Computed values

- Ni3Cl5Br in Cm: rev-vdW-DF2 volume per atom 20.1 A^3/atom
- IrRu$_2$ in #71: MACE-MPA-0 (machine-learned potential) volume per atom 14.2 A^3/atom
- Cs2NaScF6 in Fm-3m: LDA volume per atom 15.8 A^3/atom
- zinc-blende BP in F-43m: MACE-MPA-0+D3(BJ) (machine-learned potential) volume per atom 11.3 A^3/atom [measured: volume = 11.68 Å³/atom (diffraction)]
- Al$_4$In$_2$As$_3$P$_3$ in #156: GFN1-xTB (tight binding) volume per atom 22.9 A^3/atom
- cubic antiperovskite Ca$_3$NSb: PBE volume per atom 23.0 A^3/atom [measured: volume = 22.87 Å³/atom (diffraction)]
- Ti3TaNb2C6 in P2/m: r²SCAN volume per atom 10.7 A^3/atom
- Sn$_3$Sb$_2$As in #71: PBE volume per atom 27.9 A^3/atom
- PtIrSi2 in Pmn21: PBEsol volume per atom 14.4 A^3/atom
- ordered Ge$_{0.5}$Si$_{0.5}$P in #8: PBEsol volume per atom 16.6 A^3/atom
- Pt$_3$Gd in #221: PBEsol volume per atom 17.0 A^3/atom [measured: volume = 17.12 Å³/atom (diffraction)]
- NbTa$_2$N$_3$ in #189: PBEsol volume per atom 11.2 A^3/atom
- Ga$_2$Al$_3$InAs$_6$ in #156: PBEsol (remark: doubtful) volume per atom 23.7 A^3/atom
- indium metal in #194: PET-OMat-S (machine-learned potential) volume per atom 27.6 A^3/atom [measured: In (I4/mmm): volume = 25.49 Å³/atom (diffraction)]
- lautite (CuAsS): PET-OMAD-S (machine-learned potential) volume per atom 18.9 A^3/atom [measured: volume = 19.35 Å³/atom (298 K, diffraction)]
- rutile ruthenia: optB88-vdW volume per atom 10.7 A^3/atom [measured: volume = 10.45 Å³/atom (diffraction)]
- gold: SevenNet-l3i5 (machine-learned potential) volume per atom 18.1 A^3/atom [measured: volume = 16.88 Å³/atom (293 K, diffraction)]
- ordered Sn$_{0.5}$Ge$_{0.5}$ in #216: PBE volume per atom 30.6 A^3/atom
- copper silver sulfide in #63: PET-OMAD-S+D3(BJ) (machine-learned potential) (remark: doubtful: it relaxed to a cell whose proportions differ from the given one's by over 8%) volume per atom 16.1 A^3/atom [measured: volume = 18.00 Å³/atom (diffraction)]
- Ag3PdZn4 in R-3m: SevenNet-0 (machine-learned potential) volume per atom 16.1 A^3/atom
- chalcopyrite lithium aluminum ditelluride: PBEsol volume per atom 29.6 A^3/atom
- Ba2AlTaO6 in P4/mmm: PBE volume per atom 13.1 A^3/atom
- ordered Ga$_{0.5}$Al$_{0.5}$N in #31: PET-OMat-S (machine-learned potential) volume per atom 11.2 A^3/atom
- Pb$_3$Zn$_6$La$_2$Si in #187: PBEsol volume per atom 22.0 A^3/atom
- metallic silver: BLYP volume per atom 19.4 A^3/atom [measured: volume = 16.87 Å³/atom (diffraction)]
- α-disodium disulfide: MACE-MPA-0+D3(BJ) (machine-learned potential) volume per atom 22.0 A^3/atom [measured: NaS (R-3m): volume = 26.23 Å³/atom (diffraction)]
- La$_2$Sb in #139: SevenNet-0 (machine-learned potential) volume per atom 32.9 A^3/atom [measured: volume = 32.32 Å³/atom (diffraction)]
- ordered Al$_{0.5}$Ga$_{0.5}$P$_{0.75}$As$_{0.25}$ in #8: PET-OMat-S (machine-learned potential) volume per atom 21.5 A^3/atom
- AlAg in #187: SevenNet-l3i5 (machine-learned potential) volume per atom 16.9 A^3/atom [measured: AlAg (R-3m): volume = 17.18 Å³/atom (diffraction)]
- quicksilver in #229: WC volume per atom 24.4 A^3/atom [measured: Hg (P21/c): volume = 45.13 Å³/atom (diffraction)]
- beta-zirconium chloronitride: PET-OMat-S+D3(BJ) (machine-learned potential) volume per atom 17.1 A^3/atom [measured: volume = 17.29 Å³/atom (diffraction)]
- ordered Si$_{0.75}$Ge$_{0.25}$PBr in #5: LDA (remark: doubtful: it relaxed to a cell whose proportions differ from the given one's by over 8%) volume per atom 24.2 A^3/atom